Q: What does r2SCAN give for MgZn2Te3 [Imm2]?
A: The unit-cell parameter a is 4.393 Å, the cell parameter along the b axis is 13.22 Å, the c is 6.252 Å, the D_calc is 4.918 g/cm³, the average distance from each atom to its closest neighbor is 2.671 Å and the shortest nearest-neighbor distance is 2.649 Å.

Q: What does PBE give for SiGeN2O [P21]?
A: The unit-cell parameter a is 5.409 Å, the cell parameter along the b axis is 5.027 Å and the c is 5.429 Å.

Task: estimate the PBEsol result for Hf3N2O3 [Cmcm].
Answer: unit-cell parameter a 4.022 Å, cell parameter along the b axis 10.48 Å and c 10.49 Å

Task: estimate the r2SCAN result for zinc incorporated on the indium sublattice (next to 1 As and 5 P) in In3P2As [I4/mmm] (1-in-15 replacement).
Answer: unit-cell parameter a 3.922 Å, c 16.68 Å, average of the 6 shortest interatomic distances from the doping site 2.716 Å and lattice volume change on a per-atom basis -0.587 %

Task: estimate the PBE result for ordered Ge0.25Si0.75O2 [Immm].
Answer: unit-cell parameter a 5.497 Å, cell parameter along the b axis 6.050 Å and c 6.104 Å

Task: estimate the PBEsol result for Ta2WC3 [P21/m].
Answer: unit-cell parameter a 4.402 Å, cell parameter along the b axis 4.401 Å and c 6.981 Å

Task: estimate the r2SCAN+D3(BJ) result for Zr3PtS4Te4 [Pm].
Answer: unit-cell parameter a 6.507 Å, cell parameter along the b axis 3.814 Å and c 12.56 Å

Task: estimate the PBEsol result for Mg substituting for Ga (site 1 of 4) in InGa4As5 [R3m] (1 in 16).
Answer: unit-cell parameter a 4.062 Å, c 50.11 Å, average of the 4 shortest interatomic distances from the doping site 2.543 Å and lattice volume change on a per-atom basis 0.457 %

Task: estimate the PBEsol result for antimony incorporated on the germanium sublattice in Si2CGe [P-4m2] (1-in-8 replacement).
Answer: unit-cell parameter a 3.463 Å, c 5.074 Å, average of the 4 shortest interatomic distances from the doping site 2.479 Å and lattice volume change on a per-atom basis 1.958 %

Task: estimate the PBEsol result for HInO2 [Pmn21].
Answer: unit-cell parameter a 3.284 Å, cell parameter along the b axis 4.542 Å, c 5.281 Å, D_calc 6.233 g/cm³, average distance from each atom to its closest neighbor 1.432 Å and shortest nearest-neighbor distance 1.094 Å
When it is measured, a = 3.27, b = 4.56, c = 5.26 Å (diffraction, on the paper's own axes) and the density is 6.25 g/cm³ (X-ray density).

Task: estimate the r2SCAN result for VWGe2Si2 [Amm2].
Answer: unit-cell parameter a 4.571 Å, cell parameter along the b axis 4.575 Å and c 7.977 Å

Task: estimate the PBE result for a sheet of GaSe.
Answer: unit-cell parameter a 3.819 Å, average distance from each atom to its closest neighbor 2.489 Å, distance between the outermost atomic planes 4.838 Å and average distance from Se to its 3 nearest neighbors 2.501 Å

Q: What does PBE give for Sc substituting for Nb in Nb [Im-3m] (1 in 32)?
A: The unit-cell parameter a is 3.315 Å, the average of the 8 shortest interatomic distances from the doping site is 2.929 Å and the lattice volume change on a per-atom basis is 0.593 %.

Task: estimate the PBEsol result for gallium incorporated on the zinc sublattice (site 3 of 3) in ordered Mg0.4Zn0.6O [Cm] (1-in-9 replacement).
Answer: unit-cell parameter a 10.75 Å, cell parameter along the b axis 3.249 Å, c 7.897 Å, average of the 4 shortest interatomic distances from the doping site 1.890 Å and lattice volume change on a per-atom basis 0.879 %

Q: What does PBE give for tetragonal lead titanium oxide [P4mm]?
A: The unit-cell parameter a is 3.840 Å and the c is 4.762 Å.
In experiments on it, a = 3.905, c = 4.156 Å (298 K, diffraction).

Q: What does PBEsol give for ordered Hf0.4Zr0.6N [C2/m]?
A: The unit-cell parameter a is 10.65 Å, the cell parameter along the b axis is 3.200 Å and the c is 7.847 Å.